First-principles data

## TaWTe4 in P-6m2, neutral Te-site vacancy (VTe) (next to 3 W), supercell of 24 atoms
optB88-vdW results
remark: doubtful
density of states within about 0.4 eV of the Fermi energy: 0.520 states/eV per atom

## 4Hc-TaSe2, two-dimensional structure, 1L
DFT-r2SCAN results
workfunction: 5.50 eV
lab value: TaSe2 (P63/mmc): work function 5.5 eV (film, 4 layers, in-situ ultraviolet photoemission)

## Ti2CN in P4/mmm, (110) surface plane, 4.3 Å thick film
DFT-PBE results
density of states within about 0.2 eV of the Fermi energy: 0.392 states/eV per atom

## LiSbTe2 in R-3m, (11-20) surface, 4.3 Å film
DFT-PBEsol results
calculated bandgap: 1.07 eV

## γ-TiCu in P4/nmm, neutral Ti-site vacancy (VTi), supercell of 32 atoms
DFT (LDA) results
density of states within about 0.4 eV of the Fermi energy: 0.744 states/eV per atom

## NiCuSb2 in P-3m1
vdW-DF-cx results
density of states within about 0.4 eV of the Fermi energy: 0.397 states/eV per atom

## TiAlC2 in R-3m, (10-10) surface plane, 3.6 Å thick film
DFT (LDA) results
remark: doubtful: it includes the strain energy of another functional's geometry
specific surface energy: 1.89 J m⁻²

## VWSi4 in Cmmm, (010) surface, 3.9 Å film
DFT-PBEsol results
specific surface energy: 2.53 J m⁻²

## In2NAs in P3m1, O substituting for N, 1 in 9
PBE+D3 results
remark: doubtful: it includes the strain energy of another functional's geometry
substitutional energy: -2.40 eV

## WMoSe4 in Pmmn
HSE06@PBE results
calculated bandgap: 1.34 eV
lab value: Mo0.5W0.5Se2 (monolayer, P63/mmc): optical gap 1.63 eV (monolayer, 12 K, photoluminescence)

## Zn, thin (0001)-oriented layer, approximately 7 Å thick, with Hg on the outermost Zn sites
DFT-PBE results
average nearest-neighbor distance: 2.633 angstrom
vertical distance between the top and bottom atoms: 6.291 angstrom
nearest-neighbour separation between a substitutional atom and the host film: 3.494 angstrom

## NiSi2 in Fm-3m, (111) surface plane, 12.6 Å thick film
WC results
remark: doubtful: it includes the strain energy of another functional's geometry
specific surface energy: 1.18 J m⁻²

## Ti2HfCN2 in I4/mmm, Se substituting for C (SeC), 1 out of 5
r²SCAN+rVV10 results
density of states within about 0.4 eV of the Fermi energy: 0.353 states/eV per atom

## SiC2 in P-3m1, (11-20) surface plane, 4.4 Å thick film
WC results
E_vac − E_VBM: 4.62 eV

## TiWCN in P3m1, (11-20) surface, 4.3 Å film
DFT-PBEsol results
remark: doubtful: it includes the strain energy of another functional's geometry
specific surface energy: 3.50 J m⁻²

## SnGeC2, two-dimensional structure
SCAN results
conduction band minimum below the vacuum level: 3.01 eV

## PtPd2 in I4/mmm, (001) surface plane, 17.8 Å thick film
WC results
remark: doubtful: it includes the strain energy of another functional's geometry
specific surface energy: 1.91 J m⁻²

## rhombohedral BaTiO3, Rb substituting for Ba (RbBa), (0001)-oriented, in-plane biaxial strain of -1%, 1 of 7 sites doped
optB88-vdW results
remark: doubtful: it includes the strain energy of another functional's geometry
substitutional energy: 4.66 eV

## TaVH in Cm, (010) surface, 8.0 Å film
WC results
remark: doubtful: it includes the strain energy of another functional's geometry
specific surface energy: 3.00 J m⁻²

## ZrVZn in Imma
DFT-PBE results
density ρ: 6.814 g/cm³
average nearest-neighbor distance: 2.669 angstrom
a-axis lattice constant: 4.880 angstrom
b-axis length: 5.407 angstrom
cell length c: 7.667 angstrom
mean interatomic distance between vanadium and its 6 nearest neighbouring atoms: 2.576 angstrom

## AgCuGa2Se4 in I-4, Cd substituting for Ag (CdAg), 1 out of 4
PBE+D3(BJ) results
remark: doubtful: it includes the strain energy of another functional's geometry
substitutional energy: 0.15 eV

## InGaAlN3 in P3m1, neutral Al-site vacancy (VAl) (site 1 of 2), supercell of 36 atoms
DFT-PBE results
remark: doubtful: the moment doesn't fit the electron count, so bands are partly filled on this k-mesh
M_tot per cell: 2.842 μ_B
largest on-site spin moment: 0.505 μ_B

## Ta3Nb3C2N4 in Cm, Si substituting for C (SiC) (next to 4 Nb and 2 Ta), x_Si = 25%
AM05 results
density of states within about 0.4 eV of the Fermi energy: 0.370 states/eV per atom

## RuAuGe2 in Pmn21, (100) surface, 3.7 Å film
DFT-PBEsol results
density of states within about 0.2 eV of the Fermi energy: 0.855 states/eV per atom